Calculated properties

When Fe₃Ga (space group Immm, No. 71) (-1% uniaxial strain along [010]) is calculated with LDA (VWN), the electronic density of states near the Fermi level (within about 0.2 eV) is 0.838 states/eV per atom, the mean magnitude of the group velocity on the Fermi surface is 2.747 10⁵ m/s, the spin polarisation in the vicinity of the Fermi level is -27.10 % and the highest spin magnetic moment among all atomic sites is 2.263 μ_B. When unstrained Fe3Ga (Fm-3m) is measured, the ordered moment is 2.5 μB (for Fe).

When Ti₂MoSn (space group Ama2, No. 40) is calculated with DFT-PBEsol, the electronic density of states near the Fermi level (within about 0.2 eV) is 1.345 states/eV per atom, the G_VRH is 38.15 GPa, the polycrystalline Young's modulus (Hill) is 105.9 GPa, the Hill-averaged Poisson ratio is 0.388, the longitudinal wave velocity of the polycrystalline aggregate is 5.204 km/s and the polycrystalline transverse sound velocity is 2.228 km/s.

We ran HSEsol on HfZrCu₄ (space group F-43m, No. 216) and found that its electronic density of states near the Fermi level (within about 0.2 eV) is 0.609 states/eV per atom.

We ran HISS on Sr₂Au₃Pb (space group R-3m, No. 166) and found that its electronic density of states near the Fermi level (within about 0.2 eV) is 0.361 states/eV per atom.

We ran MS1 on InSc₂Hf (space group P4/mmm, No. 123) and found that its electronic density of states near the Fermi level (within about 0.2 eV) is 0.874 states/eV per atom and its mean magnitude of the group velocity on the Fermi surface is 3.495 10⁵ m/s.

When MgZn₄Te₅ (space group R-3m, No. 166) is calculated with mBEEF, the electronic density of states near the Fermi level (within about 0.2 eV) is 0.360 states/eV per atom.

We ran hybrid DFT (HSE06) on ZrSi2 (space group Cmcm) (+3% uniaxial strain along [100], other dimensions held) and found that its electronic density of states near the Fermi level (within about 0.2 eV) is 0.264 states/eV per atom, its ΔE vs. the undeformed cell is 11.50 meV atom⁻¹ and its uniaxial stress σ (positive in tension) is 6.953 GPa.

When Au₃In (space group Pmmn, No. 59) (+1.5% biaxial strain in the (001) plane) is calculated with hybrid DFT (HSE06), the electronic density of states near the Fermi level (within about 0.2 eV) is 0.276 states/eV per atom and the mean biaxial stress (tension positive) is 1.987 GPa.

When YTi₂Al₆ (space group P6/mmm, No. 191) is calculated with r²SCAN+SOC, the electronic density of states near the Fermi level (within about 0.2 eV) is 0.476 states/eV per atom.

We ran DFT (r2SCAN) on Au₄CuAl (space group Cmmm, No. 65) and found that its electronic density of states near the Fermi level (within about 0.2 eV) is 0.291 states/eV per atom, its direction-averaged ω_p is 7.834 eV and its ρ × λ (directional average) is 9.337 10⁻¹⁶ Ω m².

We ran r²SCAN+D3(BJ)-ATM on Cu₃AgIn (space group Cm, No. 8) (at 20 GPa) and found that its electronic density of states near the Fermi level (within about 0.2 eV) is 0.255 states/eV per atom.

When TiNbZn (space group Imm2) (on the lattice of TiNbAl) is calculated with r²SCAN+SOC, the electronic density of states near the Fermi level (within about 0.2 eV) is 0.652 states/eV per atom and the mean magnitude of the group velocity on the Fermi surface is 3.458 10⁵ m/s.

We ran HISS on ThSi2-type YSi₂ (+0.5% biaxial strain in the (001) plane) and found that its electronic density of states near the Fermi level (within about 0.2 eV) is 0.284 states/eV per atom.

We ran hybrid DFT (HSE06) on NiSn (space group P6₃/mmc, No. 194) (on the lattice of AuSn) and found that its electronic density of states near the Fermi level (within about 0.2 eV) is 0.507 states/eV per atom, its spin polarisation in the vicinity of the Fermi level is -6.95 % and its highest spin magnetic moment among all atomic sites is 0.330 μ_B.

We ran mBEEF on NbW₂AlN₄ (space group P3m1, No. 156) and found that its electronic density of states near the Fermi level (within about 0.2 eV) is 0.394 states/eV per atom.

We ran WC on Hf₄ZnP (space group I422, No. 97) and found that its electronic density of states near the Fermi level (within about 0.2 eV) is 0.818 states/eV per atom.